crystal & space group & case & method & remark & result & observed \\
\hline
TaNbC$_2$ & No. 123 & cell parameters taken from TaNbN$_2$ & GGA-PBEsol & doubtful & near-Fermi-level density of states (DOS, window half-width ≈ 0.2 eV) 0.325 states/eV per atom & - \\
ZrW4C5 & P-6m2 & - & MACE-MPA-0 (machine-learned potential) & - & average volume per atom 10.8 Å^3/atom & - \\
MgHg$_2$Te$_3$ & No. 119 & [110] axis strained uniaxially by -0.8% & r2SCAN meta-GGA & - & elastic strain energy 0.158 meV atom⁻¹; uniaxial stress (tension positive) -0.179 GPa & - \\
Y$_2$FeAlO$_6$ & No. 225 & under 20 GPa pressure & LAK & - & near-Fermi-level density of states (DOS, window half-width ≈ 0.2 eV) 0.376 states/eV per atom; spin polarization near the Fermi level -100 %; largest local magnetic moment (spin contribution) 0.878 μB & - \\
GaAlN$_2$ & No. 156 & - & MACE-MPA-0 (machine-learned potential) & - & average volume per atom 11.2 Å^3/atom & - \\
β-brass (CuZn) & - & - & GGA-PBEsol & - & formation energy per atom -0.10 eV atom⁻¹ & formation enthalpy = -23.9 kJ/mol \\
hafnium zirconate & No. 115 & -1.2% (100) biaxial strain & GGA-PBEsol & - & calculated E$_g$ (direct) 4.245 eV & - \\
HgRuP$_2$ & No. 160 & under 1.5 GPa pressure & revPBE & - & near-Fermi-level density of states (DOS, window half-width ≈ 0.2 eV) 0.752 states/eV per atom; ⟨v$_F$⟩ 3.912 10⁵ m/s & - \\
Ti$_6$ZnSn & No. 187 & - & GGA-PBEsol & - & lattice parameter a 5.718 angstrom; lattice parameter c 4.671 angstrom; mass per unit volume 5.918 g/cm3; ⟨d$_{NN}$⟩ 2.850 angstrom; minimum distance from Ti to its nearest neighbors 2.838 angstrom; distance from titanium to the furthest atom in its first coordination sphere 2.879 angstrom & - \\
L10 TiGa & - & under uniaxial strain of +2.4% in the [001] direction, other dimensions fixed & r2SCAN meta-GGA & - & calculated E$_{gap}$ 0.00 eV & - \\
L10 NiCu & No. 123 & +4.5% biaxial strain parallel to (100), zero out-of-plane strain & EAM (force field) & - & lowest optical phonon frequency at Γ (imaginary shown as negative) 145.4 1/cm & - \\
stannous iodide & - & 2D slab & vdW-DF-cx & - & calculated E$_{gap}$ 2.24 eV & - \\